TiSiCSn [P3m1] | DFT (PBE) | electronic DOS in a window of about ±0.2 eV centered on the Fermi energy: 0.780 states/eV per atom | average electron speed at the Fermi level: 1.878 10⁵ m/s | DOS spin polarization near E_F: 9.72 % | maximum site-projected spin moment: 0.172 μB
Ti₂VCN₂ [P-3m1, no. 164], +1.6% uniaxial strain along [0001], other dimensions held | optB88-vdW (remark: doubtful) | electronic DOS in a window of about ±0.2 eV centered on the Fermi energy: 0.500 states/eV per atom
LaOs3Pb2 [P6/mmm], at 3 GPa | PW91 | electronic DOS in a window of about ±0.2 eV centered on the Fermi energy: 1.251 states/eV per atom
Re₃B [Cmcm, no. 63] | MS2 | electronic DOS in a window of about ±0.2 eV centered on the Fermi energy: 0.563 states/eV per atom
PdCo [R-3m, no. 166] | r²SCAN+rVV10 | electronic DOS in a window of about ±0.2 eV centered on the Fermi energy: 0.961 states/eV per atom | average electron speed at the Fermi level: 3.962 10⁵ m/s | DOS spin polarization near E_F: -75.01 % | maximum site-projected spin moment: 2.057 μB; vs experimental value: Co0.5Pd0.5 (alloy, Fm-3m): ordered moment = 1.97 μB (for Co, magnetic diffuse neutron scattering)
WC-type MoC | LAK | electronic DOS in a window of about ±0.2 eV centered on the Fermi energy: 0.193 states/eV per atom | average electron speed at the Fermi level: 5.631 10⁵ m/s | direction-averaged Drude plasma frequency: 3.935 eV | bare in-plane plasma frequency ω_p,ab: 4.123 eV | intraband plasma frequency ω_p (E ∥ c): 3.530 eV | direction-averaged resistivity scaling figure of merit (ρ_0λ): 18.71 10⁻¹⁶ Ω m²
Ni2AsSb [P-6m2], +1.5% uniaxial strain along [11-20] | r2SCAN meta-GGA | electronic DOS in a window of about ±0.2 eV centered on the Fermi energy: 0.475 states/eV per atom | average electron speed at the Fermi level: 6.156 10⁵ m/s | strain energy per atom: 1.542 meV/atom | stress along the uniaxial loading direction (positive for tension): 2.000 GPa
WMoN₂ [Pmm2, no. 25], +4.5% shear strain between [010] and [100] | LAK | electronic DOS in a window of about ±0.2 eV centered on the Fermi energy: 0.513 states/eV per atom | average electron speed at the Fermi level: 5.571 10⁵ m/s
Zr₂TaTiSi₄ [Pm, no. 6], +1% uniaxial strain along [100] | DFT (PBEsol) | electronic DOS in a window of about ±0.2 eV centered on the Fermi energy: 0.426 states/eV per atom | strain energy per atom: 1.387 meV/atom | stress along the uniaxial loading direction (positive for tension): 2.761 GPa
TaNb₂B₂ [P4/mbm, no. 127], +4.5% biaxial strain in the (001) plane, other dimensions held | r2SCAN meta-GGA | electronic DOS in a window of about ±0.2 eV centered on the Fermi energy: 0.317 states/eV per atom | strain energy per atom: 91.86 meV/atom | average of the two in-plane principal stresses (tension taken as positive): 23.36 GPa
Co3NiSi4 [R3], at 12 GPa | DFT (PBE) | electronic DOS in a window of about ±0.2 eV centered on the Fermi energy: 0.383 states/eV per atom
Pt₂Si [P-62m, no. 189], +1.5% uniaxial strain along [1-100] | DFT (PBE) | electronic DOS in a window of about ±0.2 eV centered on the Fermi energy: 0.198 states/eV per atom
Ti₂GeSi₃ [C2, no. 5], -4.5% biaxial strain in the (001) plane, other dimensions held | DFT (PBEsol) | electronic DOS in a window of about ±0.2 eV centered on the Fermi energy: 0.362 states/eV per atom | average of the two in-plane principal stresses (tension taken as positive): -20.48 GPa
PdPtNi₆ [Pmm2, no. 25], no spin | DFT (PBEsol) | electronic DOS in a window of about ±0.2 eV centered on the Fermi energy: 2.869 states/eV per atom | relative energy E_rel (FM-initialized state taken as zero): 55.04 meV per Ni atom
Sr₂TiRuO₆ [P4/mmm, no. 123], -1.5% uniaxial strain along [100] | DFT (PBE) | electronic DOS in a window of about ±0.2 eV centered on the Fermi energy: 0.398 states/eV per atom | strain energy per atom: 2.209 meV/atom | stress along the uniaxial loading direction (positive for tension): -3.484 GPa
HfSnS₂Te₂, freestanding sheet, -3% uniaxial strain in its plane, at right angles to a shortest lattice vector | RPBE | electronic DOS in a window of about ±0.2 eV centered on the Fermi energy: 0.266 states/eV per atom
Ta [Im-3m] | DFT (PBE) | electronic DOS in a window of about ±0.2 eV centered on the Fermi energy: 1.356 states/eV per atom | average electron speed at the Fermi level: 5.850 10⁵ m/s
ZrSiC₂ [P-6m2, no. 187] | DFT-LDA | electronic DOS in a window of about ±0.2 eV centered on the Fermi energy: 0.354 states/eV per atom | average electron speed at the Fermi level: 3.161 10⁵ m/s
SiC [Ama2] | DFT-LDA | electronic DOS in a window of about ±0.2 eV centered on the Fermi energy: 0.170 states/eV per atom
Sc₂PdIn [F-43m, no. 216] | DFT (PBEsol) (remark: doubtful: a missing or small moment may come from starting with too little spin, or none) | electronic DOS in a window of about ±0.2 eV centered on the Fermi energy: 1.671 states/eV per atom | average electron speed at the Fermi level: 0.976 10⁵ m/s
Ni₃Pd₃Sn₂ [Pmm2, no. 25], on the lattice of Ni3Cu3Sn2 | DFT (PBEsol) | electronic DOS in a window of about ±0.2 eV centered on the Fermi energy: 0.474 states/eV per atom
Zr₂CSn MAX phase [P6₃/mmc, no. 194], +1.6% uniaxial strain along [11-20], other dimensions held | r2SCAN meta-GGA | electronic DOS in a window of about ±0.2 eV centered on the Fermi energy: 0.375 states/eV per atom | strain energy per atom: 3.248 meV/atom | stress along the uniaxial loading direction (positive for tension): 3.680 GPa
BaHg2As2 [I4/mmm], -2.4% uniaxial strain along [110] | DFT (PBEsol) | electronic DOS in a window of about ±0.2 eV centered on the Fermi energy: 0.366 states/eV per atom | strain energy per atom: 1.581 meV/atom | stress along the uniaxial loading direction (positive for tension): -1.001 GPa
Fe₂CoPt₂Ir₃ [Pmm2, no. 25] | PW91 | electronic DOS in a window of about ±0.2 eV centered on the Fermi energy: 1.033 states/eV per atom | DOS spin polarization near E_F: 9.23 % | maximum site-projected spin moment: 2.871 μB
Ta6C2N [P312] | DFT (PBE) | electronic DOS in a window of about ±0.2 eV centered on the Fermi energy: 0.315 states/eV per atom
Ta2CrAg2 [Fmmm], at 7.5 GPa | DFT (PBEsol) | electronic DOS in a window of about ±0.2 eV centered on the Fermi energy: 0.825 states/eV per atom | DOS spin polarization near E_F: 16.34 % | maximum site-projected spin moment: 3.106 μB
TaMoTe₄ [P2/m, no. 10] | optB86b-vdW | electronic DOS in a window of about ±0.2 eV centered on the Fermi energy: 0.568 states/eV per atom
alpha-Sn, at 3 GPa | WC | electronic DOS in a window of about ±0.2 eV centered on the Fermi energy: 0.044 states/eV per atom
LaAgSb₂ [P4/nmm, no. 129], -1.2% biaxial strain in the (100) plane | r2SCAN meta-GGA (remark: doubtful) | electronic DOS in a window of about ±0.2 eV centered on the Fermi energy: 0.214 states/eV per atom
Fe₂RhCo [Cmmm, no. 65], +1% biaxial strain in the (100) plane | DFT (PBEsol) | electronic DOS in a window of about ±0.2 eV centered on the Fermi energy: 0.921 states/eV per atom | DOS spin polarization near E_F: -62.16 % | maximum site-projected spin moment: 2.905 μB | strain energy per atom: 1.669 meV/atom | average of the two in-plane principal stresses (tension taken as positive): 2.495 GPa
hcp Au [P63/mmc] | DFT (PBE) | electronic DOS in a window of about ±0.2 eV centered on the Fermi energy: 0.306 states/eV per atom | average electron speed at the Fermi level: 12.81 10⁵ m/s
LaFeO₃ [Pm-3m, no. 221], at 3 GPa | DFT (PBEsol) | electronic DOS in a window of about ±0.2 eV centered on the Fermi energy: 0.455 states/eV per atom | DOS spin polarization near E_F: -62.88 % | maximum site-projected spin moment: 2.280 μB; vs experimental value: LaFeO3 (orthorhombic perovskite, Pnma) at ambient pressure: ordered moment = 3.9 μB (for Fe)